First-principles data

trigonal magnesium zinc oxide (MgZn2O3) in No. 156 by r2SCAN -> cell parameter a 3.227 Å, c lattice constant 7.875 Å
trigonal Ge3Si5 in No. 156, P on the Si site (site 1 of 5), biaxial ε∥ = -3% on (0001), doping level 1/20 by PBE -> cell parameter a 3.809 Å, c lattice constant 13.03 Å, mean distance between the dopant and its 4 nearest neighbours 2.369 Å, change in cell volume per atom -0.173 %
LaCrGe3 in P63/mmc, Sr substituting for La, 25% Sr by PBEsol -> cell parameter a 6.131 Å, c lattice constant 5.679 Å, mean distance between the dopant and its 12 nearest neighbours 3.151 Å, change in cell volume per atom 0.666 %
fcc Cu, substitutional Ag dopant, 12.5% Ag substitution by PBE -> cell parameter a 3.720 Å, mean distance between the dopant and its 12 nearest neighbours 2.630 Å, change in cell volume per atom 6.454 %
tetragonal sodium zinc antimonide (NaZnSb) in No. 129 by r2SCAN -> cell parameter a 4.420 Å, c lattice constant 7.429 Å; vs experiment: a = 4.442 Å
YAuGe in Cmc21, Zr substituting for Y, 1 in 8 by r2SCAN -> cell parameter a 4.420 Å, lattice constant b 7.644 Å, c lattice constant 7.323 Å, mean distance between the dopant and its 14 nearest neighbours 3.193 Å, change in cell volume per atom -1.469 %
rhombohedral yttrium indium nitride (Y3In2N5) in No. 166, Pb on the In site, sublattice concentration 1/6 by PBE -> cell parameter a 3.468 Å, c lattice constant 41.16 Å, mean distance between the dopant and its 6 nearest neighbours 2.518 Å, change in cell volume per atom 1.875 %
trigonal cadmium mercury telluride (Cd5HgTe6) in No. 156 by PBE -> cell parameter a 4.680 Å, c lattice constant 23.02 Å
orthorhombic intermetallic TiMo in No. 65 by PBE -> cell parameter a 3.177 Å, lattice constant b 4.672 Å, c lattice constant 4.303 Å, ρ_calc 7.478 g/cm^3, mean NN distance 2.674 Å, minimum interatomic distance 2.674 Å
orthorhombic Al4PAs3 in No. 25, Ge on the As site (site 2 of 2), sublattice concentration 1/12 by r2SCAN -> cell parameter a 3.976 Å, lattice constant b 7.977 Å, c lattice constant 5.628 Å, mean distance between the dopant and its 4 nearest neighbours 2.448 Å, change in cell volume per atom 0.322 %
rhombohedral Hf2Zr2C3N in No. 166, Bi on the Hf site, sublattice concentration 1/8 by r2SCAN -> cell parameter a 3.316 Å, c lattice constant 32.43 Å, mean distance between the dopant and its 6 nearest neighbours 2.461 Å, change in cell volume per atom 2.453 %
monoclinic intermetallic CoNiCu2 in No. 8, Pt on the Ni site (next to 4 Co, 6 Cu and 2 Ni), 16.7% Pt substitution by PBE -> cell parameter a 8.445 Å, lattice constant b 2.522 Å, c lattice constant 8.867 Å, mean distance between the dopant and its 12 nearest neighbours 2.584 Å, change in cell volume per atom 2.135 %
Ga3Al2P3As2 in Cm by PBE -> cell parameter a 13.12 Å, lattice constant b 3.958 Å, c lattice constant 9.697 Å
Ga2PSb in P3m1, Te substituting for Sb, 1 in 9 by PBE -> cell parameter a 4.148 Å, c lattice constant 6.829 Å, mean distance between the dopant and its 4 nearest neighbours 2.729 Å, change in cell volume per atom 0.759 %
tetragonal lead zirconium titanium oxide (Pb2ZrTiO6) in No. 99, Sb on the Pb site (site 2 of 2), sublattice concentration 1/6 by PBEsol -> cell parameter a 4.004 Å, c lattice constant 8.405 Å, mean distance between the dopant and its 4 nearest neighbours 2.176 Å, change in cell volume per atom 0.456 %
SnSi3O8 in Cmmm, N substituting for O (next to 3 Si), 1 in 32 by PBEsol -> cell parameter a 6.047 Å, lattice constant b 6.229 Å, c lattice constant 5.679 Å, mean distance between the dopant and its 3 nearest neighbours 1.870 Å, change in cell volume per atom 0.363 %
rhombohedral mercury zinc selenide (Hg4ZnSe5) in No. 160 by PBEsol -> cell parameter a 4.264 Å, c lattice constant 52.49 Å, ρ_calc 7.612 g/cm^3, mean NN distance 2.589 Å, minimum interatomic distance 2.439 Å
monoclinic In2Ga2P3Bi in No. 8 by PBEsol -> cell parameter a 13.86 Å, lattice constant b 4.090 Å, c lattice constant 7.231 Å, lattice angle β of the conventional cell 99.98 deg
Ge2Si2C in R3m by PBEsol -> cell parameter a 3.599 Å, c lattice constant 45.29 Å
trigonal BN in No. 156, Zn on the B site (site 1 of 2), biaxial ε∥ = +1% on (0001), doping level 1/18 by rev-vdW-DF2 -> cell parameter a 2.536 Å, c lattice constant 6.552 Å, mean distance between the dopant and its 3 nearest neighbours 1.884 Å, change in cell volume per atom 1.126 %
tantalum carbide (TaC), slab model of the (001) surface, ca. 11 Å thick by PBE -> cell parameter a 3.164 Å, mean NN distance 2.187 Å, thickness t measured between outermost atomic centres 9.096 Å
hexagonal tantalum molybdenum sulfide (TaMoS4) in No. 187 by rev-vdW-DF2 -> cell parameter a 3.246 Å, c lattice constant 12.25 Å
Ge3Si in P-4m2 by PBE -> cell parameter a 4.024 Å, c lattice constant 5.678 Å
monoclinic Ge5Si11 in No. 6, Ga on the Ge site (site 3 of 5), sublattice concentration 1/10 by PBEsol -> cell parameter a 6.780 Å, lattice constant b 3.871 Å, c lattice constant 12.97 Å, mean distance between the dopant and its 4 nearest neighbours 2.415 Å, change in cell volume per atom 0.099 %
NiAs-type CrTe in P63/mmc by PBEsol -> cell parameter a 4.051 Å, c lattice constant 5.999 Å, ρ_calc 6.996 g/cm^3, mean NN distance 2.778 Å, minimum interatomic distance 2.778 Å; vs experiment: a = 3.981, c = 6.211 Å (NiAs type)
tetragonal InSi2TaO8 in No. 119, Cd on the In site, sublattice concentration 1/4 by PBE -> cell parameter a 6.606 Å, c lattice constant 6.025 Å, mean distance between the dopant and its 8 nearest neighbours 2.324 Å, change in cell volume per atom 0.745 %
C40 CrSi2 by PBEsol -> cell parameter a 4.367 Å, c lattice constant 6.315 Å; vs experiment: a = 4.42, c = 6.35 Å (C40)
Mn3Ir in P63/mmc by PBEsol -> cell parameter a 5.114 Å, c lattice constant 4.006 Å, ρ_calc 13.07 g/cm^3, mean NN distance 2.444 Å, minimum interatomic distance 2.412 Å; vs experiment: Mn3Ir (L12 (AuCu3 type), Pm-3m): density = 11070 kg/m³
trigonal bismuth selenide (Bi2Se) in No. 164 by PBEsol -> cell parameter a 4.167 Å, c lattice constant 23.98 Å, ρ_calc 9.154 g/cm^3, mean NN distance 3.009 Å, minimum interatomic distance 2.931 Å
trigonal GeSi3 in No. 156 by PBE -> cell parameter a 3.896 Å, c lattice constant 6.436 Å, ρ_calc 3.079 g/cm^3, mean NN distance 2.386 Å, d_min (non-H atoms only) 2.380 Å
Na2SeO4 in Fddd by PBEsol -> cell parameter a 6.113 Å, lattice constant b 10.16 Å, c lattice constant 12.61 Å; vs experiment: a = 6.099, b = 10.163, c = 12.59 Å (diffraction, on the paper's own axes)
tetragonal Cu2CdSiSe4 in No. 82, Ag on the Cd site, sublattice concentration 1/4 by PBEsol -> cell parameter a 5.576 Å, c lattice constant 11.29 Å, mean distance between the dopant and its 4 nearest neighbours 2.564 Å, change in cell volume per atom -0.723 %